Simulation summary

* InGa2Al3Sb6 (C2), (100) surface, 20.0 Å film: DFT (LDA) electron affinity (EA) 4.29 eV
* tetragonal AlGaTi₂ (P4/mmm), (110) slab, 4.0 Å thick: DFT-PBE workfunction 3.98 eV
* cubic Fe₂MnSi (Fm3̄m): DFT-PBEsol net magnetic moment μ 0.75 μB per atom; vs experiment: saturation moment per atom 0.525 μB (magnetization)
* monoclinic As₂In₅P₂Sb (Cm), neutral vacancy on the In sublattice (V_{In}) (site 5 of 5), 30-site supercell, all Δμ = 0 relative to the elemental phases: DFT (LDA) formation enthalpy 1.65 eV
* tetragonal BiIn (P4/nmm): DFT-PBE electronic density of states near the Fermi level (within about 0.4 eV) 0.367 states/eV per atom
* trigonal GeMg₃P₆Si₂ (P31m): DFT (r2SCAN) (remark: doubtful: the average over energy may be far from the value at the Fermi level itself, and can even change the other way) electronic density of states near the Fermi level (within about 0.4 eV) 0.167 states/eV per atom
* rhombohedral Bi₂FeLaO₆ (R3): WC maximum atom-resolved spin moment 3.687 μ_B
* rhombohedral CdSSeSn (R3m): HSE06@PBE (remark: doubtful: the step to a band edge, which was taken from another method's bands, may not hold here) calculated smallest valence-to-conduction band gap at the same k-point 0.716 eV
* ZnAl2Se4 (I-4), neutral Zn-on-Al antisite (site 2 of 2), 35-atom cell, from the pure elements: PET-OMat-S (machine-learned potential) formation enthalpy 1.26 eV
* Y2GeI2 (R-3m), sheet, 1 layer: DFT (LDA) electron affinity (EA) 4.65 eV
* cubic NbNiSi (F4̄3m), (110) slab, 9.9 Å thick: DFT-PBEsol workfunction 4.63 eV
* trigonal CuLuS₂ (P3m1), (112̄0) slab, 7.6 Å thick: DFT-PBE (remark: doubtful: it includes the strain energy of another functional's geometry) surface energy 0.73 J/m^2